Simulation summary

## Au2InSn (P-6m2)
r²SCAN results
density of states within about 0.2 eV of the Fermi energy: 0.295 states/eV per atom
mean Fermi velocity ⟨vF⟩: 10.89 10⁵ m/s

## Bi1 In2 (Fm-3m, No. 225), fixed AuIn2 cell
WC results
remark: doubtful
density of states within about 0.2 eV of the Fermi energy: 0.548 states/eV per atom

## Al1 Cu1 (P63/mmc, No. 194)
PBEsol results
cell volume per atom: 13.2 Å^3/atom
experiment: Al1 Cu1 (C2/m): volume = 14.03 Å³/atom (diffraction)

## L12 ScGa3, -0.75% (111) biaxial strain
r²SCAN results
density of states within about 0.2 eV of the Fermi energy: 0.411 states/eV per atom
direction-averaged Drude plasma frequency: 7.056 eV
unscreened plasma energy in the basal plane: 7.000 eV
free-carrier plasma energy in the c direction: 7.167 eV
bulk resistivity × MFP, directional mean: 9.204 10⁻¹⁶ Ω m²
basal-plane resistivity scaling figure of merit (ρ0λ): 9.357 10⁻¹⁶ Ω m²